Calculated properties

GFN1-xTB (tight binding) gives PbSi4C5 (I-4, #82) a hole mass (harmonic mean over directions) of 0.948 m_e, a shear modulus (Hill average) of 118.5 GPa, a Young's modulus (Hill average) of 292.9 GPa, an elastic constant C11 of 318.1 GPa and an elastic constant C12 of 105.5 GPa.
GLLB-SC gives ordered Hf0.5Zr0.5GeO4 (P2, #3) a calculated band gap of 6.36 eV.
revPBE gives ordered Sr0.5Ca0.5ZrO3 (Imm2, #44) (remark: doubtful: it includes the strain energy of another functional's geometry) a formation energy of -3.10 eV per atom.
PBE predicts that NbW3CrN5 (P3m1, #156) has a volume of 10.1 Å³ per atom.
PET-OMAD-S (machine-learned potential) gives Ga7N4As3 (R3m, #160) a volume of 15.7 Å³ per atom.
PBE predicts that ordered Zr0.5Ti0.5O2 (I-4m2, #119) ((001) in-plane biaxial strain of +2%) has a volume of 13.4 Å³ per atom.
Measurements on Lu2O3 (Ia-3) find a static permittivity of 12.5 (polycrystal, 298 K). LDA gives Lu2O3 (P-3m1, #164) a static dielectric constant of 17.2.
When CsH2PO4 (P21/m) is measured, the volume is 14.67 Å³/atom (diffraction). r²SCAN predicts that paraelectric CsH2PO4 has a volume of 14.5 Å³ per atom.
PBE predicts that Ni4SnBi12 (Im-3) has a largest spin moment on one atom of 0.000 μB.
LDA gives NiPdGe2 (Pmn21, #31) ((001) in-plane biaxial strain of -3%) a density of states within about 0.2 eV of the Fermi level of 0.319 states/eV per atom, an energy relative to the unstrained cell of 18.42 meV/atom and a mean in-plane stress, positive in tension of -6.732 GPa.
When NiFe (alloy, Fm-3m) is measured, the ordered moment is 2.6 μB (for Fe, neutron diffuse scattering). PBEsol gives NiFe (P4/nmm, #129) a density of states within about 0.2 eV of the Fermi level of 0.919 states/eV per atom, a mean Fermi velocity of 3.025 10⁵ m/s, a spin polarisation near the Fermi level of -40.55 % and a largest spin moment on one atom of 2.507 μB.
r²SCAN gives Ta2W3CN4 (P-6m2, #187) (+2% biaxial (11-20) strain at constant perpendicular cell length) a density of states within about 0.2 eV of the Fermi level of 0.359 states/eV per atom and a mean in-plane stress, positive in tension of 16.57 GPa.
Measurements on unstrained HfO2 (phase not stated) find a smallest direct gap of 5.9 eV. HSE06@PBE gives HfO2 (P42/nmc, #137) ((001) in-plane biaxial strain of -3%) a calculated smallest direct gap of 6.570 eV.
Experimentally, CsPbF3 (R3c) has a volume of 21.84 Å³/atom (diffraction). PBE gives CsPbF3 (R3c, #161) a volume of 23.2 Å³ per atom.
PBEsol predicts that Si3GeAs4SeO (P1) (remark: doubtful) has a hole mass (harmonic mean over directions) of 0.272 m_e.
MACE-MPA-0 (machine-learned potential) predicts that ordered NaTa0.5Nb0.5O3 (R3, #146) has a volume of 12.4 Å³ per atom.
PBE predicts that ordered Sn0.125Ge0.125Si0.75 (R3m, #160) has an elastic Debye temperature of 460.2 K.
PBEsol predicts that ScIn2Ga3N6 (P31m, #157) (in the ScIn2Al3N6 lattice) has a mean electron effective mass of 0.21 electron masses.
When W (Im-3m) is measured, the volume is 15.85 Å³/atom (298 K, diffraction). revPBE gives W a volume of 16.3 Å³ per atom.
SevenNet-0 (machine-learned potential) gives BiGaO3 (I4/mcm, #140) a formation energy of -1.46 eV per atom.
rev-vdW-DF2 predicts that ordered CdS0.5Se0.5 (P4/mmm, #123) has a volume of 21.8 Å³ per atom.
As measured, unstrained SnSe (orthorhombic layered Pmcn, Pnma) has a smallest direct gap of 1.05 eV (300 K, polarised white-light reflection/transmission). rev-vdW-DF2 predicts that orthorhombic SnSe (Pnma, #62) ((100) in-plane biaxial strain of -1.2%) has a calculated smallest direct gap of 0.581 eV.
PET-OMat-S (machine-learned potential) predicts that MnVP2 (P-3m1, #164) has a volume of 12.8 Å³ per atom.
PBE predicts that Pb3La3TlGa2 (P3) has a calculated band gap of 0.00 eV.
PBEsol predicts that Au3CdNiSe4 (P-43m, #215) has a density of states within about 0.2 eV of the Fermi level of 0.741 states/eV per atom, a spin polarisation near the Fermi level of -4.13 % and a largest spin moment on one atom of 0.457 μB.
PBEsol predicts that TiB12C2 (R-3m, #166) has a volume of 7.6 Å³ per atom.
LDA predicts that ordered Ga0.5Al0.5P0.5As0.5 (P3m1, #156) (+1% biaxial (0001) strain at constant perpendicular cell length) has a mean electron effective mass of 0.15 electron masses.
LDA gives ordered Ge1.5Si0.5C (P3m1, #156) (remark: doubtful: it includes the strain energy of another functional's geometry) a formation energy of 0.40 eV per atom.
PBEsol gives TiTaAl6 (Cmmm, #65) (-3% biaxial (001) strain at constant perpendicular cell length) a density of states within about 0.2 eV of the Fermi level of 0.295 states/eV per atom, an energy relative to the unstrained cell of 32.45 meV/atom and a mean in-plane stress, positive in tension of -11.83 GPa.
PBEsol predicts that BaY2MnO5 (Immm, #71) has a volume of 13.7 Å³ per atom.
When Si (Fd-3m) is measured, the highest zone-centre phonon is 521 cm⁻¹ (at room temperature, by Raman spectroscopy). AM05 predicts that diamond cubic Si (Fd-3m) (remark: without LO-TO splitting) has a highest zone-center phonon frequency of 509 cm⁻¹.
MACE-MPA-0 (machine-learned potential) predicts that CoNi2B3 (C2/m) has a shear modulus (Hill average) of 111.9 GPa, a Young's modulus (Hill average) of 293.2 GPa and an energy relative to the Amm2 order of -3.286 meV/atom.